When a nanosheet of diantimony tritelluride is calculated with PET-MAD-S 1.6 (machine-learned potential) (remark: without LO-TO splitting), the highest phonon wavenumber at q = 0 (without LO–TO splitting) is 179 cm^-1.
We ran PBEsol on dicesium tin hexaiodide double perovskite (under uniaxial strain of -1% in the [001] direction) (remark: without LO-TO splitting) and found that its highest phonon wavenumber at q = 0 (without LO–TO splitting) is 158 cm^-1.
When RuCo3Si8 [Cmmm] is calculated with PET-OMat-S (machine-learned potential) (remark: without LO-TO splitting), the highest phonon wavenumber at q = 0 (without LO–TO splitting) is 347 cm^-1.
Experimentally, AlSb (F-43m) has a highest zone-centre phonon of 319 cm⁻¹ (infrared reststrahlen reflectivity). When B3 aluminium antimonide is calculated with r2SCAN (remark: without LO-TO splitting), the highest phonon wavenumber at q = 0 (without LO–TO splitting) is 316 cm^-1.
When Cu2AlGaO4 [P-3m1] is calculated with MACE-MPA-0 (machine-learned potential) (remark: without LO-TO splitting), the highest phonon wavenumber at q = 0 (without LO–TO splitting) is 724 cm^-1.
When MgHgSeTe [R3m] is calculated with PBEsol (remark: without LO-TO splitting), the highest phonon wavenumber at q = 0 (without LO–TO splitting) is 248 cm^-1.
When WSiC2 [P6_3mc] (+1.5% (0001) biaxial strain) is calculated with PET-OMat-S (machine-learned potential) (remark: without LO-TO splitting), the highest phonon wavenumber at q = 0 (without LO–TO splitting) is 728 cm^-1.
We ran LDA on WNb [Pm-3m] (at 16 GPa) (remark: without LO-TO splitting) and found that its highest phonon wavenumber at q = 0 (without LO–TO splitting) is 261 cm^-1.